Calculated properties

| Formula | Symmetry | Case | Functional | Remark | Result | experiment |
|---|---|---|---|---|---|---|
| Pb$_{3}$ZrTi$_{2}$O$_{9}$ | Cmmm | under 6 GPa | DFT-HSE06 | - | computed E$_{g}$^dir 3.279 eV | - |
| Ba$_{4}$Sr$_{3}$MgSi$_{4}$ | Pm | - | GW (G0W0@r²SCAN) | - | computed E$_{g}$^dir 0.506 eV | - |
| C$_{2}$H$_{6}$N$_{10}$O$_{2}$ | P-1 | under 3 GPa | evGW0@r²SCAN | - | computed E$_{g}$^dir 5.888 eV | - |
| Zn4Sn3SiP8 | C2 | +1.2% biaxial strain in the (001) plane | HSE12s | - | computed E$_{g}$^dir 1.958 eV | - |
| Ga$_{2}$SeTe$_{2}$ | Imm2 | uniaxial [100] strain of +2.25% | WC | - | computed E$_{g}$^dir 0.940 eV | unstrained Ga2SeTe2 (defect zincblende with ordered vacancy planes, F-43m): band gap = 1.22 eV (optical transmission and reflectance) |
| In$_{2}$Ga$_{2}$STe$_{3}$ | P3m1 | - | HSE06+D3(BJ) | - | computed E$_{g}$^dir 0.992 eV | - |
| GeSi$_{5}$ | P2/c | biaxially strained by +3% in the (001) plane | BEEF-vdW | - | computed E$_{g}$^dir 0.294 eV | - |
| zircon-type lutetium orthovanadate | I4$_{1}$/amd | - | WC | - | computed E$_{g}$^dir 3.006 eV | band gap = 3.8 eV (single crystal) |
| Ge$_{2}$SeTe | Pmn2$_{1}$ | - | DFT-HSE06 | - | computed E$_{g}$^dir 1.052 eV | - |
| HgBrI | Cmc2$_{1}$ | - | vdW-DF-C09 | doubtful: it relaxed to a cell whose proportions differ from the given one's by over 8% | computed E$_{g}$^dir 1.340 eV | HgBrI (alloy, Cmc21): band gap = 2.7 eV (approximate absorption edge from UV-vis diffuse reflectance) |
| germanium diselenide (GeSe$_{2}$) | I-42d | biaxially strained by +2.4% in the (001) plane | DD-r²SCANH | - | computed E$_{g}$^dir 3.186 eV | unstrained GeSe2 (P21/c): band gap = 2.5 eV (crystalline) |
| Y$_{3}$TaO$_{7}$ | Cmcm | biaxially strained by -2% in the (010) plane | DFT-r2SCAN | - | computed E$_{g}$^dir 3.955 eV | - |
| Al$_{6}$C$_{3}$N$_{2}$ | R-3m | uniaxial [1-100] strain of -0.5% | DFT-HSE06 | - | computed E$_{g}$^dir 1.235 eV | - |
| calcite-type gallium borate | - | constrained to the IrBO$_{3}$ lattice | RS-DDH | - | computed E$_{g}$^dir 6.188 eV; median energy of optical excitations 13.67 eV | - |
| zinc-blende CdS | F-43m | - | DFT (LDA) | - | computed E$_{g}$^dir 0.911 eV | band gap = 2.53 eV (zincblende, 300 K, direct) |
| PbGe2SSe2 | Imm2 | - | WC | - | computed E$_{g}$^dir 0.238 eV | - |